Simulation summary

1. HfZrTi$_{2}$O$_{8}$ (hafnium zirconium titanium oxide) [C2/m, No. 12], -2.25% [001] uniaxial strain, lateral dimensions fixed: GLLB-SC theoretical smallest direct gap 4.300 eV
2. MgSnN$_{2}$ (magnesium tin nitride) [I-42d, No. 122]: HSE06@PBE theoretical smallest direct gap 1.971 eV; vs experimental value: MgSnN2 (alloy, Fm-3m): band gap = 2.3 eV
3. GaAlN2 [P3m1], +0.75% biaxial strain in the (11-20) plane: PBE theoretical smallest direct gap 2.559 eV
4. SnGeS$_{2}$Se$_{2}$, atomically thin sheet, uniaxial Δa/a$_{0}$ = +2%, with a the shortest lattice vector: HSE06@PBE theoretical smallest direct gap 1.141 eV
5. SiO2 [I41/amd]: B3LYP theoretical smallest direct gap 9.030 eV; vs experimental value: SiO2 (P42/mnm): optical gap = 8.75 eV (single crystal, 290 K, optical absorption threshold)
6. Ge5Si3 [P3m1]: PBEsol theoretical smallest direct gap 0.193 eV
7. ScGa$_{2}$AlO$_{6}$ (scandium gallium aluminum oxide) [R3, No. 146], ε$_{biax}$ = -0.75% in the (0001) plane: PBEsol theoretical smallest direct gap 4.364 eV
8. vacancy-ordered double perovskite Cs$_{2}$TeI$_{6}$: HSE06@PBE theoretical smallest direct gap 2.251 eV
9. SnPt$_{2}$S$_{2}$Te$_{3}$Se, atomically thin sheet, ε = +2.4% along the shortest lattice translation, zero transverse strain: PBE0@PBE theoretical smallest direct gap 2.483 eV
10. SiGe$_{2}$N$_{4}$ [I-42d, No. 122], ε$_{biax}$ = -1.5% in the (001) plane: PBEsol+D3(BJ) theoretical smallest direct gap 2.888 eV
11. MgTiO$_{3}$ (magnesium titanium oxide) [C2/m, No. 12]: HSE06 theoretical smallest direct gap 4.577 eV; vs experimental value: MgTiO3 (geikielite, R-3): band gap = 3.7 eV
12. YAlO$_{3}$ (yttrium aluminum oxide) [R-3c, No. 167], initial structure: R3c: GW (G0W0@PBEsol) theoretical smallest direct gap 7.300 eV
13. Mg7SeSTe5 [Cm, no. 8]: r²SCAN theoretical smallest direct gap 2.717 eV
14. Al$_{3}$PAs$_{2}$ [P3m1, No. 156], at 4 GPa: PBE0 theoretical smallest direct gap 3.898 eV
15. InAlN2 [P3m1], +1.5% biaxial strain in the (0001) plane: r2SCAN+D3(BJ) theoretical smallest direct gap 1.440 eV; vs experimental value: Al0.5In0.5N (alloy, wurtzite, P63mc): optical gap = 2.56 eV (film, sputtered on sapphire, degenerate n-type 10^20-10^21 cm-3, Burstein-Moss shifted)
16. YLuAl2O6 [P-3m1]: HSE06@PBE theoretical smallest direct gap 5.800 eV
17. SnO$_{2}$ (tin oxide) [P4$_{2}$/nmc, No. 137]: HSE06 theoretical smallest direct gap 2.563 eV; vs experimental value: SnO2 (P42/mnm): band gap = 3.6 eV (300 K, optical)
18. HfZr$_{4}$O$_{10}$ (hafnium zirconium oxide) [I4/mmm, No. 139], ε$_{biax}$ = -0.75% in the (001) plane: SCAN theoretical smallest direct gap 4.168 eV
19. Mg$_{2}$SnSiO$_{6}$ [R3, No. 146], ε$_{biax}$ = +3% in the (0001) plane: PBE0 theoretical smallest direct gap 5.278 eV
20. WMoSe$_{4}$ (tungsten molybdenum selenide), atomically thin sheet, isotropic in-plane strain of +2%: GLLB-SC theoretical smallest direct gap 1.726 eV
21. BaCdOSe [Pm]: r²SCAN theoretical smallest direct gap 0.729 eV
22. spinel CdCr$_{2}$S$_{4}$, AFM stacking of FM (001) layers: HSE06 theoretical smallest direct gap 2.681 eV, largest spin moment on one atom 2.823 μB; vs experimental value: CdCr2S4 (normal cubic spinel, Fd-3m): ordered moment = 3 μB (single crystal, for Cr, 2 K, SQUID magnetometry)
23. CaPbTi$_{2}$O$_{6}$ (calcium lead titanium oxide) [P4/mmm, No. 123]: GW (G0W0@PBE) theoretical smallest direct gap 3.259 eV
24. InGaS2, sheet: LDA (VWN) theoretical smallest direct gap 2.044 eV
25. Lu$_{2}$Ge$_{2}$O$_{5}$ [P-3m1, No. 164]: r²SCAN theoretical smallest direct gap 1.261 eV
26. tetradymite-type Sb$_{2}$SeTe$_{2}$, uniaxial [11-20] strain of +3%: r2SCAN+D4 (remark: doubtful: the gap is so narrow that the bands may be crossed or inverted) theoretical smallest direct gap 0.066 eV; vs experimental value: unstrained Sb2SeTe2 (R-3m): band gap = 0.34 eV (296 K, optical transmission)
27. zinc-blende GaN [F-43m]: GW (G0W0@PBE) theoretical smallest direct gap 2.413 eV; vs experimental value: band gap = 3.3 eV (zincblende, low temperature)
28. t-ZrO$_{2}$, uniaxial [110] strain of +2%: GW (G0W0@PBE) theoretical smallest direct gap 5.437 eV; vs experimental value: ZrO2 (tetragonal, P42/nmc): smallest direct gap = 5.87 eV (film, nanostructure, 5 nm layers in Al2O3 nanolaminate, Al2O3 absorption subtracted, optical transmission and reflection)
29. In$_{3}$GaSe$_{3}$S [P3m1, No. 156], ε$_{biax}$ = -2% in the (0001) plane: r2SCAN+rVV10 theoretical smallest direct gap 1.328 eV
30. Sc2GaAlO6 [P-6m2]: GW (G0W0@PBE) theoretical smallest direct gap 5.302 eV
31. SrCd$_{2}$As$_{2}$ (strontium cadmium arsenide) [P-3m1, No. 164]: r²SCAN theoretical smallest direct gap 0.752 eV
32. BiCuSeO [P4/nmm], +1.6% uniaxial strain along [100]: AM05 (remark: doubtful: the gap is so narrow that the bands may be crossed or inverted) theoretical smallest direct gap 0.130 eV